Simulation summary

- In<sub>7</sub>NSb<sub>6</sub> [R3m]: r2SCAN meta-GGA formation energy from the elements -0.05 eV atom⁻¹
- AlPtCoRh [Pmmm], parallel spins: HSE06 hybrid DFT computed E<sub>gap</sub> 0.00 eV
- Tl<sub>2</sub>GeSe<sub>3</sub> [P-1], biaxial ε<sub>∥</sub> = -1.5%, (001) plane: HSE06 hybrid DFT computed E<sub>gap</sub> 1.68 eV; vs measured: unstrained Tl2GeSe3 (triclinic, P-1): band gap 1.7 eV
- Zr<sub>3</sub>SnPb<sub>2</sub>O<sub>9</sub> [P4/mmm]: DFT (PBEsol) V/N 14.2 Å^3/atom
- IrCu<sub>2</sub>Mn<sub>3</sub>Si<sub>6</sub> [C2/m]: HSE06 hybrid DFT computed E<sub>gap</sub> 0.00 eV
- β-lead(IV) oxide [P4<sub>2</sub>/mnm], biaxial ε<sub>∥</sub> = +2%, (001) plane: WC V/N 14.4 Å^3/atom; vs measured: unstrained PbO2 (P42/mnm): volume 13.88 Å³/atom (diffraction)
- Sn2GeSi [R3m]: DFT (PBEsol) computed E<sub>gap</sub> 0.00 eV
- perfluoropentacene (C<sub>22</sub>F<sub>14</sub>) [C2/m]: r2SCAN+rVV10 V/N 11.8 Å^3/atom; vs measured: volume 12.50 Å³/atom (diffraction)
- Mo<sub>4</sub>Se<sub>3</sub>Te<sub>5</sub> [Cm]: r2SCAN+rVV10 hole effective mass (harmonic mean over directions) 1.508 m_e
- Re<sub>4</sub>Ta<sub>3</sub>Si [Pmmm]: PET-OMat-S (machine-learned potential) (remark: without LO-TO splitting) highest Γ-point phonon frequency 297 cm-1
- BaRhO6Cl [P312]: DFT (PBEsol) (remark: doubtful: two programs disagree under PBEsol) hole effective mass (harmonic mean over directions) 1.973 m_e
- MgGaInO<sub>4</sub> [R3m], biaxial ε<sub>∥</sub> = -1.6%, (0001) plane: optB88-vdW energy relative to the unstrained structure 4.706 meV atom⁻¹, mean in-plane stress (negative in compression) -4.314 GPa
- aluminum diboride (AlB<sub>2</sub>) [P6/mmm], lattice fixed to that of MgB<sub>2</sub>: DFT (PBEsol) (remark: without LO-TO splitting) highest Γ-point phonon frequency 911 cm-1; vs measured: unstrained AlB2 (hexagonal AlB2-type, P6/mmm): highest zone-centre phonon 980 cm⁻¹ (Raman scattering)
- Fe<sub>3</sub>MnSi<sub>4</sub> [R3], biaxially strained by +1.6% in the (0001) plane, cell otherwise fixed: DFT (PBEsol) (remark: doubtful: the smearing may have much effect on the result) total magnetic moment per atom 0.12 μB/atom
- C<sub>16</sub>H<sub>15</sub> [P-1]: HSE06+D3(BJ) (remark: doubtful: the cell isn't fully relaxed) computed E<sub>gap</sub> 1.58 eV
- Cd5HgS3TeSe2 [Cm], -2.4% biaxial strain in the (001) plane, other dimensions held: HSE06 hybrid DFT computed E<sub>gap</sub> 1.13 eV
- Bi<sub>2</sub>KCs<sub>5</sub> [P-6m2]: r2SCAN meta-GGA V/N 56.5 Å^3/atom
- TaCoCu2Al4 [P4/mmm]: r2SCAN meta-GGA (remark: doubtful: it includes the strain energy of another functional's geometry) formation energy from the elements -0.18 eV atom⁻¹
- NbTaZnBa<sub>3</sub>O<sub>9</sub> [P3m1]: DFT (PBEsol) electron effective mass m* 0.87 m_e
- hafnium nitride iodide (HfNI) [P4/nmm]: MS-B86bl (remark: doubtful: it includes the strain energy of another functional's geometry) formation energy from the elements -1.26 eV atom⁻¹
- cesium lead tribromide (CsPbBr<sub>3</sub>) [R-3c]: mBEEF V/N 41.7 Å^3/atom; vs measured: CsPbBr3 (Pnma): volume 39.66 Å³/atom (293 K, diffraction)
- Cs<sub>2</sub>HAuI<sub>6</sub> [I4/mmm]: PET-OMat-S (machine-learned potential) V/N 44.0 Å^3/atom
- NbHf<sub>3</sub>CN<sub>2</sub> [Imm2], uniaxial strain ε = +1% along [001]: r2SCAN meta-GGA average DOS within approximately ±0.2 eV of the Fermi level 0.392 states/eV per atom, energy relative to the unstrained structure 1.466 meV atom⁻¹, uniaxial tensile stress (negative in compression) 3.723 GPa
- HfTa2SiC4 [P3m1]: r2SCAN-L average DOS within approximately ±0.2 eV of the Fermi level 0.540 states/eV per atom
- Nb<sub>2</sub>TiSi<sub>2</sub>C<sub>5</sub> [P3m1], lattice fixed to that of ZrNb<sub>2</sub>Si<sub>2</sub>C<sub>5</sub>: r2SCAN meta-GGA average DOS within approximately ±0.2 eV of the Fermi level 0.363 states/eV per atom
- SnWCa<sub>4</sub>O<sub>8</sub> [P4/mmm]: r2SCAN meta-GGA V/N 13.4 Å^3/atom
- C<sub>32</sub>H<sub>16</sub>O<sub>6</sub> [P2<sub>1</sub>/c]: PBEsol+D3 computed E<sub>gap</sub> 0.77 eV
- CdLaCsSe<sub>3</sub> [Cmcm]: DFT (PBEsol) polycrystalline transverse sound velocity 1.424 km s⁻¹, Debye temperature from elastic constants 147.5 K
- Lu<sub>2</sub>Sr<sub>2</sub>BaO<sub>6</sub> [I4/mmm], lattice fixed to that of BaSr<sub>2</sub>Sc<sub>2</sub>O<sub>6</sub>: HSE06 hybrid DFT (remark: doubtful) hole effective mass (harmonic mean over directions) 1.437 m_e
- beta-aluminium titanate, biaxial ε<sub>∥</sub> = +1.2%, (001) plane: DFT (PBEsol) hole effective mass (harmonic mean over directions) 0.993 m_e, energy relative to the unstrained structure 3.218 meV atom⁻¹, mean in-plane stress (negative in compression) 4.455 GPa
- MgAu<sub>3</sub>Mn [P2<sub>1</sub>/m]: DFT (PBEsol) total magnetic moment per atom 0.78 μB/atom
- AuRuF<sub>6</sub> [P-31c]: r2SCAN meta-GGA density 5.889 g cm⁻³, mean distance to the closest neighbouring atom 1.949 Å, unit-cell parameter a 5.147 Å, lattice parameter c 10.13 Å, mean distance between the gold site and the 6 closest atoms 2.381 Å